Within vdW-DF-cx, cubic Laves phase HfZn2 is found to have a density of states within about 0.2 eV of the Fermi level of 1.145 states/eV per atom. Within GGA-PBEsol, Co3Al4 in C2/m, #12 is found to have a volume of 14 Å³/atom. RuCoNiGe6 in P3m1, #156 was studied in MACE-MPA-0 (machine-learned potential), where its volume equals 16 Å³/atom. A freestanding sheet of VSnSe4 was studied in rev-vdW-DF2, where its magnetic moment equals 0.1 μB/atom. Cd2Bi2S4IBr in Cm, #8 (+3.6% biaxial strain in the (001) plane, other dimensions held) was studied in r²SCAN, where its hole mass (harmonic mean over directions) equals 0.963 m_e, its energy relative to the unstrained cell equals 16.55 meV/atom and its mean in-plane stress, positive in tension equals 2.632 GPa. Ru5Rh in P-6m2, #187 was studied in GGA-PBE, where its density of states within about 0.2 eV of the Fermi level equals 0.871 states/eV per atom. Within WC, Ni2PdIn3 in Cmmm, #65 (+2% biaxial strain in the (001) plane) is found to have a calculated band gap of 0.0 eV. WTi2SnS8 in C2/m, #12 (-1% uniaxial strain along [001]) was studied in GGA-PBE, where its density of states within about 0.4 eV of the Fermi level equals 0.384 states/eV per atom, its energy relative to the unstrained cell equals 0.570 meV/atom and its uniaxial stress, positive in tension equals -0.686 GPa. Within PET-OMat-S (machine-learned potential), PbSn4Se5 in I4/mmm is found to have a formation energy of -0.5 eV/atom. Within GGA-PBEsol, half-Heusler NiZnSb (+0.5% uniaxial strain along [111]) is found to have a density of states within about 0.2 eV of the Fermi level of 0.372 states/eV per atom, a mean Fermi velocity of 8.528 10⁵ m/s, an energy relative to the unstrained cell of 0.128 meV/atom and a uniaxial stress, positive in tension of 0.551 GPa. selenium in P3_121, #152 was studied in PET-OMat-S+D3(BJ) (machine-learned potential), where its lowest optical phonon at the zone centre (negative if imaginary) equals 114.3 cm⁻¹. Within r²SCAN, Mg4ReN4 in P-43m, #215 is found to have a magnetic moment of 0.3 μB/atom. Within GGA-PBE, BaCaGe2O6 in P4/mmm, #123 (on the lattice of BaCaSn2O6) (remark: doubtful) is found to have a density of states within about 0.2 eV of the Fermi level of 0.146 states/eV per atom. Within CHGNet 0.3.0 (machine-learned potential), palladium ditelluride in P-3m1, #164 (+3.6% biaxial strain in the (0001) plane) is found to have a lowest optical phonon at the zone centre (negative if imaginary) of 49.92 cm⁻¹. Measurements on unstrained K2AgF4 (Cmce) find a volume of 17.95 Å³/atom (200 K, diffraction). K2AgF4 in I4/mmm (-1.5% biaxial strain in the (110) plane) was studied in r²SCAN, where its volume equals 17 Å³/atom. Within GGA-PBEsol, InGa2P3 in P3m1, #156 (+1% biaxial strain in the (0001) plane) is found to have a lattice constant a of 3.984 Å, a lattice constant c of 9.661 Å, a density of 4.341 g/cm³, a mean distance to the nearest neighbour of 2.386 Å, a shortest distance from Ga to its first shell of neighbours of 2.346 Å and a longest distance from Ga to its first shell of neighbours of 2.414 Å.